Calculated properties

r²SCAN+U gives Cr3Al2Ca3O12 [Ia-3d] a V/N of 11.3 Å3/atom. DFT (r2SCAN) predicts that titanite-type AlCaSiO4F has a V/N of 10.8 Å3/atom. As measured, it has a volume of 10.75 Å³/atom (diffraction). r²SCAN+rVV10 predicts that Bi3In4Sb [Fm-3m] has a V/N of 34.4 Å3/atom. DFT (r2SCAN) predicts that CrNdOS2 [C2/m] has a V/N of 16.9 Å3/atom. As measured, it has a volume of 16.55 Å³/atom (diffraction). hybrid DFT (HSE06) gives In2Cd3HgAs2S4 [Pmn2_1] a V/N of 26.6 Å3/atom. r²SCAN+rVV10 gives TaAg3S4 [Pmn2_1] a V/N of 22.9 Å3/atom. r²SCAN+rVV10 gives Be4Ni3Co [Im-3m] a V/N of 8.5 Å3/atom. DFT (r2SCAN) predicts that CoCaGe [P4/nmm] has a V/N of 19.1 Å3/atom. HSEsol gives Sn3GeS4 [R3] a V/N of 22.9 Å3/atom. hybrid DFT (HSE06) predicts that BiAu3La3Sb3 [C2] has a V/N of 26.7 Å3/atom. DFT (r2SCAN) gives Cu3Ni5Mn2Gd2 [R3m] a V/N of 14.1 Å3/atom. r²SCAN+U predicts that Mn3TiO8 [P-1] has a V/N of 10.1 Å3/atom. DFT (r2SCAN) predicts that Sr3BaOTe3 [P4/nmm] has a V/N of 35.3 Å3/atom. DFT (r2SCAN) gives Be3Au4 [I-43d] a V/N of 14.1 Å3/atom. r²SCAN+U gives Cu2Y2O5 [P-62m] a V/N of 13.8 Å3/atom. When Cu2Y2O5 (Pna21) is measured, the volume is 13.07 Å³/atom (diffraction). DFT (r2SCAN) predicts that Ti2HfAl2O9 [R-3c] has a V/N of 10.1 Å3/atom. DFT (r2SCAN) gives hafnium trihydride (HfH3) [P6_3/mmc] a V/N of 7.2 Å3/atom. hybrid DFT (HSE06) predicts that triberyllium diphosphide (Be3P2) [Ia-3] has a V/N of 13.1 Å3/atom. DFT (r2SCAN) gives Nb3Ta3Ce2Se6S6 [P-62m] a V/N of 22.3 Å3/atom. r²SCAN+rVV10 predicts that ordered In0.2Al0.8As [C222_1] has a V/N of 23.7 Å3/atom. DFT (r2SCAN) gives Nd2SrB15H2 [I4/mmm] a V/N of 10.1 Å3/atom. hybrid DFT (HSE06) predicts that Ca2Te7O16 [C2] has a V/N of 17.8 Å3/atom. DFT (r2SCAN) predicts that YHf3O3N3 [R-3] has a V/N of 13.3 Å3/atom. DFT (r2SCAN) gives NiMg [P4/mmm] a V/N of 13.6 Å3/atom.